{"compound": "gadolinium scandium oxide (Gd3ScO)", "space_group": "Pm-3m", "method": "HISS", "remark": "not the ground state", "cell volume per atom [Å3/atom]": 24.7}
{"compound": "LiBaAs", "space_group": "P63/mmc", "method": "r²SCAN", "cell volume per atom [Å3/atom]": 27.3}
{"compound": "intermetallic LaNi3Ag2", "space_group": "Cmmm", "method": "SG4", "cell volume per atom [Å3/atom]": 16.3}
{"compound": "intermetallic LaMgPd2Zn", "space_group": "I-4m2", "method": "PET-MAD-S 1.6 (machine-learned potential)", "cell volume per atom [Å3/atom]": 20.1}
{"compound": "lead iridium bismuth oxide (Pb2IrBiO6)", "space_group": "R-3", "method": "r²SCAN", "cell volume per atom [Å3/atom]": 14.5}
{"compound": "magnesium iridium copper nitride (Mg2IrCuN2)", "space_group": "Pmmm", "method": "PBEsol", "cell volume per atom [Å3/atom]": 13.3}
{"compound": "Ga3InPSb2As", "space_group": "Pmm2", "method": "HSE06", "cell volume per atom [Å3/atom]": 26.5}
{"compound": "Zn4SSeTe2", "space_group": "Cm", "system": "-3% uniaxial strain along [010]", "method": "PBEsol", "cell volume per atom [Å3/atom]": 23.9}
{"compound": "titanium tantalum niobium nitride (TiTa2Nb3N6)", "space_group": "P3m1", "method": "LDA", "cell volume per atom [Å3/atom]": 10.3}
{"compound": "CaAuAg3", "space_group": "I4mm", "method": "PET-OMat-S (machine-learned potential)", "cell volume per atom [Å3/atom]": 22.2}
{"compound": "manganese cobalt germanide (MnCo2Ge)", "space_group": "Fm-3m", "system": "-4.5% biaxial strain in the (001) plane", "method": "PBEsol", "cell volume per atom [Å3/atom]": 11.0}
{"compound": "rutile SnO2", "system": "-3.6% biaxial strain in the (100) plane", "method": "r²SCAN-L", "cell volume per atom [Å3/atom]": 11.9, "experiment": "unstrained SnO2 (P42/mnm): volume = 11.97 Å³/atom (diffraction)"}
{"compound": "calcium tungsten oxide (CaWO4)", "space_group": "P2/c", "method": "r²SCAN", "cell volume per atom [Å3/atom]": 12.7, "experiment": "CaWO4 (I41/a): volume = 13.02 Å³/atom (298 K, diffraction)"}
{"compound": "aluminum boride (Al2B)", "space_group": "P63/mmc", "method": "SCAN+rVV10", "cell volume per atom [Å3/atom]": 15.4}
{"compound": "stannite Cu2HgSiTe4", "space_group": "I-42m", "method": "PBEsol", "cell volume per atom [Å3/atom]": 27.4}
{"compound": "intermetallic Pt5Ag4", "space_group": "I4/mmm", "method": "EAM (force field)", "cell volume per atom [Å3/atom]": 15.3}